First-principles data

According to DFT-PBEsol, Al4SrO7 (space group C2/c, no. 15) (uniaxial [010] strain of +1%) has an atomic volume of 13.2 Å^3/atom. As measured, unstrained Al4SrO7 (C2/c) has a volume of 13.03 Å³/atom (diffraction).
According to r2SCAN+D3(BJ), CdHg2Zn2Se5 (space group R3m) has an atomic volume of 26.1 Å^3/atom.
According to r2SCAN+rVV10, RhV4 (space group C2/m, no. 12) has a calculated energy gap of 0.00 eV.
According to DFT (LDA), InGaAlN3 (space group Cm) (-0.8% biaxial strain in the (010) plane) has a calculated minimum direct energy gap of 1.563 eV.
According to DFT-HSE06, Zn3Cd4S6Se (space group R3m, no. 160) (at p = 2 GPa) has an atomic volume of 22.8 Å^3/atom.
According to DFT-r2SCAN, double perovskite Ba2CdWO6 (space group Fm-3m) has a frequency of the lowest Γ-point optical mode (negative values denote imaginary frequencies) of -73.28 cm⁻¹, a mean electronic dielectric constant ε_∞ of 4.435, a polarization-averaged long-wavelength refractive index of 2.106 and a Δn (n_e − n_o) of 0.000.
At the HISS level, AgPt2Pd2Sr (space group Imm2, no. 44) shows an atomic volume of 18.5 Å^3/atom.
According to DFT-r2SCAN, AgInSrSe3 (space group Cmcm, no. 63) (remark: without LO-TO splitting) has a highest optical phonon frequency at Γ of 184 cm⁻¹.